PdNiSn4 (P4/mmm, no. 123), +2.25% uniaxial strain parallel to [001] by SOGGA => volume 21.0 Å³/atom
Fe2Se3O12 (P2_1/c, no. 14) by HSE (remark: not the ground state) => volume 13.8 Å³/atom
AgZn2GaSe4 (I-42m, no. 121) by r²SCAN => volume 23.8 Å³/atom
GaBN2 (P-4m2, no. 115), +2% uniaxial strain parallel to [110] by GGA-PBEsol => volume 8.4 Å³/atom
AuCd4 (I4/m, no. 87) by r²SCAN => volume 20.1 Å³/atom
MnRu5Si4 (P4/mmm, no. 123) by HSE (remark: not the ground state) => volume 12.6 Å³/atom
IrCo3 (P-6m2, no. 187) by MACE-MPA-0 (machine-learned potential) (remark: not the ground state) => volume 12.1 Å³/atom
Ge (germanium) (Im-3m, no. 229) by r²SCAN => volume 18.7 Å³/atom [experiment: Ge (Fd-3m): volume 22.63 Å³/atom (298 K, diffraction)]
Y3As2Bi (P-3m1, no. 164), P-3m1 site ordering, fraction of unlike pairs = 17% by MACE-MPA-0 (machine-learned potential) => volume 27.0 Å³/atom
LaY2RhPd2Al3 (Amm2, no. 38) by PET-OMat-S (machine-learned potential) => volume 20.6 Å³/atom
Pb2SnS3 (Amm2, no. 38) by SevenNet-0 (machine-learned potential) => volume 26.7 Å³/atom
Lu2Sc6SbAs7 (Imm2) by SG4 => volume 21.0 Å³/atom
NbZr2TiN2 (Amm2, no. 38) by mBEEF => volume 14.3 Å³/atom
Mn5In (Cmmm, no. 65), -1% uniaxial strain parallel to [010] by GGA-PBEsol => volume 12.3 Å³/atom
Zr5Ru4In (P4/mmm, no. 123) by r²SCAN => volume 18.3 Å³/atom
wurtzite magnesium selenide, -1.5% uniaxial strain parallel to [11-20] by PET-MAD-S 1.6 (machine-learned potential) => volume 26.2 Å³/atom
NaInHfF6 (P312), +3% biaxial strain in the (10-10) plane by HSE => volume 19.8 Å³/atom
Pb2HgSnS4 (R-3m, no. 166) by HSE => volume 24.5 Å³/atom
Pb3MgS4 (P4/mmm, no. 123), +1% biaxial strain parallel to (001) by GGA-PBEsol => volume 24.5 Å³/atom
Ac2SeTeCl2 (P-3m1) by HSE => volume 29.4 Å³/atom
Pb5GeO8 (P-1, no. 2), -2% biaxial strain parallel to (001) by rev-vdW-DF2 => volume 16.1 Å³/atom
BaZn2Bi2 (I4/mmm), +0.5% uniaxial strain along [110] by GGA-PBEsol => volume 27.4 Å³/atom
PtGa2SnO6 (R3, no. 146) by r²SCAN => volume 11.2 Å³/atom
ZrAuGa (P-6m2, no. 187) by PET-MAD-S 1.6 (machine-learned potential) => volume 18.6 Å³/atom
PtCu2Te6 (P-31m) by SevenNet-0 (machine-learned potential) => volume 24.4 Å³/atom
Pt4In3Tl (Fmmm) by GGA-PBEsol => volume 17.8 Å³/atom
Ga4NP2As (P3m1) by GGA-PBEsol => volume 18.4 Å³/atom
Cs2MnF2Br4 (I4/mmm, no. 139) by GGA-PBEsol => volume 30.3 Å³/atom
Cd5HgSTe5 (Pmm2, no. 25) by HSE => volume 33.5 Å³/atom
MgNiPtIn (P4/mmm, no. 123) by r²SCAN => volume 15.5 Å³/atom
LaAu3O4 (Pm-3n, no. 223) by HSEsol => volume 14.2 Å³/atom
4H-SiC (P63mc) by MACE-MPA-0 (machine-learned potential) => volume 10.6 Å³/atom [experiment: SiC (R3m): volume 10.35 Å³/atom (diffraction)]